DFT results

Cd1 Te3 Zn2 [#36]; SevenNet-0+D3(BJ) (machine-learned potential); atomic volume 30.2 Å³/atom
Ni2 Np1 Si2 [#139], +0.75% biaxial strain parallel to (110); SevenNet-0 (machine-learned potential); atomic volume 14.7 Å³/atom
TaV3Ir2Co4 [Pmn21]; DFT (PBEsol); atomic volume 12.3 Å³/atom
Mo3 S7 Ta1 Te1 [#156]; rev-vdW-DF2; atomic volume 19.0 Å³/atom
Al1 F6 Na3 [#139]; DFT-LDA; atomic volume 13.5 Å³/atom [observed: Al1 F6 Na3 (P21/c): volume = 11.75 Å³/atom (diffraction)]
Nb2Si3C5 [I-4m2], -3.6% biaxial strain in the (001) plane; SevenNet-l3i5 (machine-learned potential); atomic volume 11.7 Å³/atom
Y4NiGa3 [Imm2]; SevenNet-l3i5 (machine-learned potential); atomic volume 23.3 Å³/atom
L12 Cu3Au [Pm-3m]; hybrid DFT (HSE06); atomic volume 13.4 Å³/atom [observed: volume = 13.08 Å³/atom (diffraction)]
Rh1 Ta1 [#51]; PET-OMAD-S (machine-learned potential); atomic volume 15.4 Å³/atom
Pt1 S6 Sn1 Ti1 [#156]; r²SCAN+rVV10; atomic volume 20.5 Å³/atom
Au2 Cd1 Ge1 S4 [#121]; hybrid DFT (HSE06); atomic volume 22.7 Å³/atom
Pb2Cd3SeTe4 [I4mm]; MACE-MPA-0 (machine-learned potential); atomic volume 31.0 Å³/atom
Ge3 V5 [#193], uniaxial strain ε = +1% along [11̄00]; DFT (r2SCAN) (remark: doubtful); atomic volume 14.2 Å³/atom [observed: unstrained Ge3 V5 (P63/mcm): volume = 14.23 Å³/atom (diffraction)]
Br3 I1 Mg1 Rb2 [#71], at 4.5 GPa; DFT (r2SCAN); atomic volume 31.8 Å³/atom
Cd1 Hg1 Se1 Te4 Zn3 [#6], uniaxial strain ε = -3% along [010]; Stillinger-Weber (force field); atomic volume 28.8 Å³/atom
Co1 Ni3 [#187]; DFT (r2SCAN); atomic volume 10.6 Å³/atom
Sc2InN [R-3m], +1% uniaxial strain along [0001]; DFT (PBEsol); atomic volume 16.8 Å³/atom
ordered Rb₀.₅Na₂.₅As [#156]; BEEF-vdW; atomic volume 30.1 Å³/atom
H1 S1 Y1 [#187]; DFT (PBEsol); atomic volume 14.6 Å³/atom
Ba1 Mn4 P4 Y1 [#123], at 4.5 GPa; DFT (r2SCAN) (remark: doubtful); atomic volume 16.0 Å³/atom
Cd4 S4 Se1 Zn1 [#1], uniaxial strain ε = -1% along [010]; PET-OMAD-S (machine-learned potential); atomic volume 24.1 Å³/atom
Pb2 S1 Sn1 Sr1 Te3 [#6], uniaxial strain ε = +2% along [100]; hybrid DFT (HSE06); atomic volume 33.8 Å³/atom
Cu1 S2 Se1 Si1 [#12]; rev-vdW-DF2; atomic volume 20.6 Å³/atom
VPtSe3Te [Cm], +2% biaxial strain in the (100) plane; r²SCAN+D3(BJ); atomic volume 22.4 Å³/atom
Au2WS4 [I-42m]; r²SCAN+rVV10; atomic volume 23.3 Å³/atom
C1 Si1 Ti1 V1 [#164], uniaxial strain ε = -2.4% along [0001]; AM05; atomic volume 11.6 Å³/atom
Hg4 N12 O1 P6 [#217]; DFT (r2SCAN); atomic volume 13.0 Å³/atom
Co7 Ni5 [#25], uniaxial strain ε = +3% along [001]; HISS (remark: doubtful); atomic volume 12.0 Å³/atom
Cl4 H2 Sn2 [#14]; r²SCAN+D3(BJ); atomic volume 25.2 Å³/atom
H3 Li1 O2 [#12], +1.5% biaxial strain parallel to (001); r²SCAN+D3(BJ); atomic volume 7.3 Å³/atom [observed: unstrained H3 Li1 O2 (C2/m): volume = 7.59 Å³/atom (diffraction)]
NiAs-type NbS, uniaxial strain ε = -1.5% along [112̄0]; optB88-vdW; atomic volume 15.7 Å³/atom [observed: unstrained NbS (P63/mmc): volume = 15.42 Å³/atom (diffraction)]
B27-TiB; r²SCAN+rVV10; atomic volume 10.5 Å³/atom [observed: volume = 10.67 Å³/atom (diffraction)]